Computed values

| compound | symmetry | system | functional | result | experiment |
|---|---|---|---|---|---|
| Ba2Hf5O18Ra4Ti | Amm2, #38 | - | r2SCAN | shear modulus G 103 GPa; Young's modulus (Y) 255 GPa | - |
| Br3CaCl2Li | Ima2, #46 | - | HSEsol, of the electrons alone, at long wavelengths | n_max − n_min 1.091; refractive index 2.036 | - |
| Cu5Li2Zn5 | P3m1, #156 | - | r2SCAN | width of the spectral range with hyperbolic behavior 0.00 eV; chroma 35; lightness in CIE L*a*b* colour space 93; a* (redness/greenness) -6; CIE 1976 colour parameter b* 35; smallest principal value of ħω_p 7.65 eV | - |
| MnW2 | I4/mmm, #139 | - | r2SCAN | ρ_calc 15.68 g cm⁻³; energy above the convex hull of competing phases 214 meV atom⁻¹; E_coh 6.17 eV atom⁻¹; D(EF) 1.03 per eV per atom | - |
| Al2H | P42/mnm, #136 | - | r2SCAN | V/N 11.7 Å³/atom | - |
| B2N2Zr3 | R3m, #160 | - | r2SCAN | total magnetic moment per atom 0.00 Bohr magnetons per atom | - |
| Ga2Al3O8 | C2/m | - | r2SCAN | enthalpy of formation -2.62 eV atom⁻¹ | - |
| Li3N6O10Y13 | P4/mmm, #123 | - | r2SCAN | ρ_calc 5.44 g cm⁻³; energy above the convex hull of competing phases 64 meV atom⁻¹; E_coh 6.31 eV atom⁻¹; D(EF) 0.15 per eV per atom | - |
| NbRe2Ti | Fm-3m, #225 | - | r²SCAN, with independent particles | film k at 365 nm 2.94; Re(ñ) of the film at 365 nm 4.18 | - |
| Ge2Mo2Nb | P4/mbm, #127 | - | r2SCAN | V/N 15.7 Å³/atom | - |
| F2NbO2Tl | Pc, #7 | - | r²SCAN+rVV10 | ρ_calc 6.65 g cm⁻³; E_coh 5.51 eV atom⁻¹ | - |
| GeAsSe | Pnna | - | strained cells' stresses (r²SCAN+rVV10) | longitudinal elastic stiffness given to AMSET 51 GPa | - |
| SiC | P-3m1 | carriers: holes | PBEsol, with HSE06's band energies | relative contribution of acoustic modes to the resistivity of holes, to the nearest 5% 20 %; hole DOS effective mass from the HSE06 band structure 2.52 m0 | - |
| rock-salt ScS | Fm-3m | - | r²SCAN+rVV10 | V/N 17.5 Å³/atom | volume = 17.23 Å³/atom (diffraction) |
| F2Mn | Pca21, #29 | - | r²SCAN+U | total magnetic moment per atom 0.00 Bohr magnetons per atom | - |
| In2LiN2 | R-3m, #166 | - | r²SCAN+rVV10 | maximum local moment m_max 0.24 Bohr magnetons; magnetization 0.00 T; lowest energy among non-FM spin configurations, referenced to FM -13.2 meV per magnetic atom | - |